{"formula": "alpha-zinc molybdate", "xc": "RPBE", "remark": "it relaxed far from the starting structure", "ΔEf [eV atom⁻¹]": -1.74, "measured": "formation enthalpy = -1139.7 kJ/mol"}
{"formula": "L12 Pd₃Sn", "xc": "PBEsol", "ΔEf [eV atom⁻¹]": -0.54}
{"formula": "Sc₂Al", "sg": "P6₃/mmc", "xc": "revTPSS", "cell parameter a [Å]": 4.871, "length of lattice vector c [Å]": 6.114, "measured": "a = 4.888, c = 6.166 Å (Ni2In type, powder, X-ray diffraction)"}
{"formula": "rhombohedral bismuth", "xc": "vdW-DF3-opt2, Reuss's bound, as under hydrostatic pressure", "compression modulus [GPa]": 33, "measured": "bulk modulus = 33 GPa (298 K)"}
{"formula": "orthorhombic silicon diselenide", "xc": "r2SCAN0", "theoretical VBM–CBM gap [eV]": 3.94, "measured": "SiSe2 (phase not stated): band gap = 2.4 eV"}
{"formula": "Sr₂ZnSn₂OS₆", "sg": "P4̄2₁m", "xc": "BEEF-vdW", "mean atomic volume [A^3/atom]": 26.0}
{"formula": "KF", "sg": "Fm-3m", "xc": "r²SCAN", "compression modulus [GPa]": 35, "measured": "bulk modulus = 30.5 GPa (rocksalt, 293 K)"}
{"formula": "β-iron disilicide", "xc": "r2SCAN0", "mean atomic volume [A^3/atom]": 12.3, "measured": "volume = 12.54 Å³/atom (diffraction)"}